{"compound": "Rb3Li3Sb2", "space_group": "R-3m", "method": "the RPA on the volume (on PBEsol's orbitals)", "RPA equilibrium volume [A^3/atom]": 35.22}
{"compound": "CsRbTe", "space_group": "P-62m", "method": "the RPA on the volume (on PBEsol's orbitals)", "RPA equilibrium volume [A^3/atom]": 47.81}
{"compound": "Na3MgNbO5", "space_group": "C2/m", "method": "the RPA on the volume (on PBEsol's orbitals)", "RPA equilibrium volume [A^3/atom]": 11.37}
{"compound": "Fr4TlIBr4", "space_group": "P4mm", "method": "the RPA on the volume (on PBEsol's orbitals)", "RPA equilibrium volume [A^3/atom]": 40.12}
{"compound": "Na2Ga2O3", "space_group": "C2/m", "method": "the RPA on the volume (on PBEsol's orbitals)", "RPA equilibrium volume [A^3/atom]": 13.29}
{"compound": "Fr4Sb2S5", "space_group": "C2", "method": "the RPA on the volume (on PBEsol's orbitals)", "RPA equilibrium volume [A^3/atom]": 40.06}
{"compound": "Na2BaMg(PO4)2", "space_group": "P-3", "method": "the RPA on the volume (on PBEsol's orbitals)", "RPA equilibrium volume [A^3/atom]": 12.13, "expt.": "volume = 12.17 Å³/atom (diffraction)"}
{"compound": "Na4OBr2", "space_group": "I4/mmm", "method": "the RPA on the volume (on PBEsol's orbitals)", "RPA equilibrium volume [A^3/atom]": 21.18, "expt.": "volume = 21.77 Å³/atom (diffraction)"}